DFT results

GeO2 [Pna21]
functional: r2SCAN meta-GGA
mean atomic volume: 15 A^3/atom
observed: GeO2 (P42/mnm): volume = 9.21 Å³/atom (diffraction)

cotunnite-type MnF2 [Pnma, No. 62]
functional: N12
remark: not the ground state
maximum site-projected spin moment: 4.562 μ_B
observed: MnF2 (rutile, P42/mnm): ordered moment = 5 μB (for Mn)

Ba3Se2Po [P-3m1, No. 164], (10-10) facet, 16.4 Å film
functional: HSE06 hybrid DFT
computed band-gap energy: 1.9 eV

Nb2NiGe2 [C2/m, No. 12], (100) facet, 4.3 Å film
functional: HSE06 hybrid DFT
computed band-gap energy: 0.0 eV

SnS2 [Fd-3m, No. 227], Mo_{Sn}, 1 in 16
functional: vdW-DF-cx
total magnetization of the cell: 2 μ_B
maximum site-projected spin moment: 1.361 μ_B

HfTa5C6 [P-3m1, No. 164], Hf_{Ta}[0] (site 2 of 3), 48-atom cell, from the pure elements
functional: PET-OMAD-S (machine-learned potential)
defect formation enthalpy ΔHf: -0.9 eV

MgTe [P42/mnm, No. 136], (100) facet, 15.5 Å film
functional: revTPSS
surface formation energy: 0.2 J/m2

CaPd2Sn [Pmmn], neutral Pd-on-Sn antisite, 32-atom cell, from the pure elements
functional: r2SCAN meta-GGA
defect formation enthalpy ΔHf: 1.2 eV

ordered Rb0.6Li0.4I [Immm, No. 71], (010) facet, 12.2 Å film
functional: HISS
computed band-gap energy: 4.7 eV

Ir3Rh2 [I4/mmm, No. 139], V_{Ir}[0] (next to 8 Ir and 4 Rh), 25-atom cell, Rh-rich
functional: WC
remark: doubtful: it includes the strain energy of another functional's geometry
defect formation enthalpy ΔHf: 1.8 eV

Sr2Bi2NiTe2O12 [R-3, No. 148]
functional: SevenNet-l3i5 (machine-learned potential)
arithmetic mean of the Voigt and Reuss shear moduli: 46.91 GPa
polycrystalline Young's modulus (Hill): 120.7 GPa
elastic stiffness coefficient c11: 203.0 GPa
elastic stiffness coefficient c12: 89.55 GPa
elastic stiffness coefficient c13: 51.15 GPa
elastic stiffness coefficient c33: 112.2 GPa

BaP2O4H4 [Ccce, No. 68], H_{i}[0], 44-atom cell
functional: r2SCAN+rVV10
total magnetization of the cell: 1 μ_B
maximum site-projected spin moment: 0.101 μ_B